DFT results

- Na2CuF4 (P2_1/c), (010) biaxial strain, ε = +2.4%: rSCAN theoretical electronic band gap 1.6 eV
- COS (R3m): HISS theoretical electronic band gap 6.7 eV
- BeHgCuS3 (Imm2): HSE06 theoretical electronic band gap 0.0 eV
- In6P3NSb2 (P3m1): r²SCAN V/N 27 Å^3/atom
- Ru3NiGe4 (Pm): r²SCAN average Ru-site bond length (10 nearest neighbors) 2.692 Å
- AuGaOS (P2_1/c): r²SCAN ρ 6.954 g/cc, average nearest-neighbor distance ⟨d_NN⟩ 2.092 Å, unit-cell parameter a 9.442 Å, cell parameter along the b axis 5.240 Å, lattice parameter c 6.077 Å, angle between the a and c axes of the conventional cell 91.13 °
- Y3Pd3CdIn2 (Amm2): GGA-PBEsol density of electronic states g(E) within roughly 0.2 eV on either side of the Fermi level 0.638 states/eV per atom
- TiWMoCo (Imm2), +0.5% uniaxial strain along [010]: GGA-PBEsol largest W–ligand distance in the first coordination shell 3.120 Å, average transverse strain -0.166 %
- YLuLa2O6 (P-3m1): HSE06 theoretical electronic band gap 3.5 eV
- TaCrIrNi (Pmmm): PET-OMat-S (machine-learned potential) (remark: without LO-TO splitting) maximum zone-center phonon frequency (no LO-TO splitting) 254 1/cm
- HfAg4Zn (F-43m): PET-OMat-S (machine-learned potential) (remark: without LO-TO splitting) maximum zone-center phonon frequency (no LO-TO splitting) 281 1/cm
- Li12As2BiP (Imm2), -1.2% uniaxial strain parallel to [010]: r²SCAN (remark: doubtful) directionally averaged hole effective mass (harmonic mean) 0.439 m_0
- Nb16CuPt (Cmmm), +1.6% biaxial strain in the (010) plane: r²SCAN largest Pt–ligand distance in the first coordination shell 2.849 Å, (010) out-of-plane strain -1.910 %
- AuSnSb (F-43m): optPBE-vdW (remark: doubtful) density of electronic states g(E) within roughly 0.4 eV on either side of the Fermi level 0.374 states/eV per atom
- Cu2ScInO4 (R-3m): HSE06 theoretical electronic band gap 2.0 eV
- InGaB4 (Immm): r²SCAN optical reflectance for 589 nm light 89.15 %, n at 589 nm 0.914, extinction coefficient at 589 nm 5.481, n at 193 nm 2.466, extinction coefficient at 193 nm 1.978
- RbNaRuF6 (P312): LDA formation energy per atom -2.5 eV atom⁻¹
- CdHgSeTe (Pmm2), +3% biaxial strain in the (010) plane: r²SCAN largest Hg–ligand distance in the first coordination shell 2.842 Å, (010) out-of-plane strain -2.611 %
- AgPO3 (R-3), on the lattice of AgVO3: r²SCAN (remark: doubtful) directionally averaged hole effective mass (harmonic mean) 1.535 m_0
- TiCo3Al2 (P4/mmm): r²SCAN (remark: doubtful) V/N 12 Å^3/atom
- Cr3PtAu4 (P2/m), +2.4% uniaxial strain parallel to [100]: r²SCAN magnetic moment 0.0 μB per atom
- C3Si (Pmma), (001) biaxial strain, ε = +4.5%: r²SCAN ΔE vs. the undeformed cell 58.14 meV/atom, ⟨σ_∥⟩ (tension positive) 24.06 GPa
- Sr2TeSeV4O16 (C2/m), +1.5% uniaxial strain along [100]: GGA-PBEsol ΔE vs. the undeformed cell 0.391 meV/atom, tension-positive uniaxial stress 0.824 GPa
- L10 NiPt (P4/mmm), +2.4% biaxial strain in the (100) plane, other dimensions held: HSE06 density of electronic states g(E) within roughly 0.2 eV on either side of the Fermi level 0.363 states/eV per atom, DOS spin polarization near E_F -38.08 %, largest atomic spin magnetic moment 1.339 μ_B, ΔE vs. the undeformed cell 21.53 meV/atom, ⟨σ_∥⟩ (tension positive) 9.960 GPa; vs experiment: unstrained Ni0.5Pt0.5 (alloy, Fm-3m): ordered moment = 0.28 μB (for Ni, magnetic diffuse neutron scattering)